| Crystal | Symmetry | Case | Functional | Remark | Result | experiment |
|---|---|---|---|---|---|---|
| BiSbTe2Br2 | Pm | on the lattice of BiSbTe2I2 | rVV10 | without LO-TO splitting | top zone-centre optical mode 160 cm⁻¹ | - |
| BaMgTe2 | Cmcm | - | r²SCAN | - | calculated minimum direct energy gap 2.118 eV | - |
| In2S (indium(I) sulfide) | Cmcm | - | r²SCAN+D4+SOC | - | average DOS within approximately ±0.2 eV of the Fermi level 0.199 states/eV per atom | - |
| CaZnAuAl | Cmc2_1 | - | r²SCAN+SOC | - | V/N 19.6 Å3/atom | - |
| Co8Al3C | P422 | - | PET-OMat-S (machine-learned potential) | without LO-TO splitting | top zone-centre optical mode 521 cm⁻¹ | - |
| open-framework Si (Si24) | Cmcm | -1.6% uniaxial strain along [010] | GFN1-xTB (tight binding) | - | V/N 23.6 Å3/atom | unstrained Si (Fd-3m): volume 20.02 Å³/atom (diffraction) |
| CaPbTe2 | R-3m | - | PET-OMAD-S (machine-learned potential) | - | C44 33.18 GPa; ν (Hill average) 0.246; longitudinal acoustic velocity (polycrystalline average) 3.152 km s⁻¹; polycrystalline shear wave velocity 1.829 km s⁻¹; Debye temperature derived from elastic moduli 189.0 K | - |
| SrCa3Cl4Br4 | Cm | - | r²SCAN | - | static ε_r 6.6 | - |